Cu₃TaS₃Te (space group R3m) by hybrid DFT (HSE06) -> calculated minimum direct energy gap 3.054 eV
Ba₂PSbO₆ (space group Fm3̄m) by DFT (r2SCAN) (remark: without LO-TO splitting) -> top zone-centre optical mode 693 cm-1
zinc orthostannate (space group Imma) by hybrid DFT (HSE06) -> calculated energy band gap 1.7 eV
Cu2ZnGeSe4 (space group I-4) by DFT (PBEsol) -> c44 40.31 GPa, Poisson's ratio from the Hill-averaged bulk and shear moduli 0.315, longitudinal sound speed in the polycrystalline material 4.398 km s⁻¹, isotropic aggregate VS 2.286 km s⁻¹, Debye temperature from elastic constants 274.4 K [expt.: Cu2ZnGeSe4 (I-42m): Debye temperature = 260 K (polycrystal, from elastic constants, from ultrasonic pulse-echo speeds of sound)]
Hf₂Zr₂P (space group P3̄m1) by hybrid DFT (HSE06) -> mean density of states in a window of roughly ±0.2 eV centred on EF 0.664 states/eV per atom
VCr (space group C2/c) by DFT (r2SCAN) -> lattice parameter a 4.956 Å, cell parameter along the b axis 8.367 Å, lattice parameter c 2.893 Å, crystallographic density Dx 7.016 g/cm³, mean nearest-neighbour distance 2.471 Å, Cr–neighbour distance averaged over the 8 closest atoms 2.493 Å
H₂GaCl₅ (space group P1) by rVV10 -> G_VRH 5.18 GPa, Hill-averaged Young's modulus 12.97 GPa, Poisson's ratio from the Hill-averaged bulk and shear moduli 0.252
Nb₂W₅ (space group R3̄m), +0.5% biaxial strain parallel to (0001) by DFT (r2SCAN) -> wavenumber of the lowest-lying optical phonon at the Brillouin zone centre (negative if imaginary) 142.0 cm-1
SrLaAg2Bi2 (space group P-3m1) by hybrid DFT (HSE06) -> formation energy per atom -0.7 eV per atom
MgZnHg2S4 (space group I-42m), on the lattice of MgCdHg2S4 by HISS -> calculated minimum direct energy gap 2.138 eV
tantalum pentoxide (space group Cmmm), [001], [100] shear strain component = +3% by r²SCAN+D3(BJ) -> wavenumber of the lowest-lying optical phonon at the Brillouin zone centre (negative if imaginary) -30.78 cm-1, ⟨ε∞⟩ 4.884, direction-averaged n(0) 2.210 [expt.: unstrained Ta2O5 (phase not stated): electronic permittivity = 4.84 (from refractive index squared), refractive index = 2.28 (at 400 nm)]
NbTiVSi₆ (space group Fmm2) by hybrid DFT (HSE06) -> mean density of states in a window of roughly ±0.2 eV centred on EF 0.340 states/eV per atom
HfSe5 (space group Cmcm) by rVV10 -> G_VRH 10.97 GPa, Hill-averaged Young's modulus 29.38 GPa, largest normal-mode wavenumber at the simulation cell's Brillouin-zone center 272.1 cm-1, Poisson's ratio from the Hill-averaged bulk and shear moduli 0.339
Cr₂AlB (space group P6₃/mmc), -1.6% axial strain in the [112̄0] direction by DFT (r2SCAN) -> mean density of states in a window of roughly ±0.2 eV centred on EF 0.814 states/eV per atom, total energy per atom referenced to zero strain 2.408 meV atom⁻¹, longitudinal stress in uniaxial tension (+) or compression (−) -4.166 GPa
Al₂GaAs₃ (space group R3) by DFT (PBEsol) -> isotropic aggregate VS 3.051 km s⁻¹, Debye temperature from elastic constants 356.5 K
SnO (space group Pmn21) by r²SCAN+rVV10 -> calculated energy band gap 1.6 eV [expt.: SnO (P4/nmm): band gap = 0.7 eV]
MgInAlO₄ (space group R3m), +3% axial strain in the [0001] direction by DFT (r2SCAN) (remark: without LO-TO splitting) -> top zone-centre optical mode 686 cm-1
Ta₄Au (space group I4/m), -1% biaxial strain parallel to (110) by EAM (force field) -> total energy per atom referenced to zero strain 2.276 meV atom⁻¹, mean biaxial stress (tension positive) -1.978 GPa
Ti₄TaCo₃ (space group P4/mmm), +1.6% axial strain in the [110] direction by EAM (force field) (remark: doubtful; without LO-TO splitting) -> top zone-centre optical mode 271 cm-1
Ba2PbV6O18 (space group C222) by DFT (PBEsol) -> ⟨ε∞⟩ 4.135, direction-averaged n(0) 2.034
NbTe₂H (space group R3m) by HSE06+D3(BJ) -> mean atomic volume 18 Å^3/atom
lithium aluminum selenide (space group R3̄m) by SCAN -> hole conductivity effective mass (directional harmonic mean) 0.510 m_0
Fr₂PIBr₄ (space group I4mm) by DFT (PBEsol) -> εs 9
Hf4PtCo (space group P4/mmm) by hybrid DFT (HSE06) -> bulk elastic modulus 135 GPa